DFT results

| Compound | Space group | System | Method | Remark | Highest-frequency Γ mode without LO–TO splitting [cm⁻¹] | observed |
|---|---|---|---|---|---|---|
| HfTiS4 | P21/m | - | MACE-MPA-0 (machine-learned potential) | without LO-TO splitting | 322 | - |
| α-silicon nitride | - | -1.5% biaxial strain in (10-10), no Poisson relaxation | GGA-PBEsol | without LO-TO splitting | 1050 | unstrained Si3N4 (P31c): highest zone-centre phonon 1034 cm⁻¹ (powder, Raman spectroscopy at room temperature) |
| CoRhNiAl3 | P4mm | - | PET-OMat-S (machine-learned potential) | without LO-TO splitting | 373 | - |
| SnSi3O8 | C2 | - | rigid-ion Morse (force field) | without LO-TO splitting | 1057 | - |
| lanthanum oxytelluride | I4/mmm | at the lattice parameters of Gd2O2Te | r²SCAN | without LO-TO splitting | 476 | - |
| rock-salt potassium fluoride | - | uniaxial strain ε = +2% along [001] | GGA-PBEsol | without LO-TO splitting | 189 | unstrained KF (Fm-3m): highest zone-centre phonon 185.8 cm⁻¹ |
| In2PSb | P-4m2 | - | r²SCAN | without LO-TO splitting | 280 | - |
| cubic diamond (carbon) | - | -1.5% biaxial strain in (001), no Poisson relaxation | GGA-PBE | without LO-TO splitting | 1333 | unstrained C (diamond, Fd-3m): highest zone-centre phonon 1332 cm⁻¹ (single crystal, Raman) |
| CuMo3 | R-3m | - | EAM (force field) | doubtful: it relaxed to a cell whose proportions differ from the given one's by over 8%; without LO-TO splitting | 205 | - |
| ZrNbN2 | P4/mmm | biaxially strained by -3.6% in the (110) plane | GGA-PBE | without LO-TO splitting | 625 | - |
| NiCu2Al2 | R3m | - | EAM (force field) | doubtful: it relaxed to a cell whose proportions differ from the given one's by over 8%; without LO-TO splitting | 277 | - |
| Ta3Si | Pm-3n | at the lattice parameters of V3Si | GGA-PBEsol | without LO-TO splitting | 436 | - |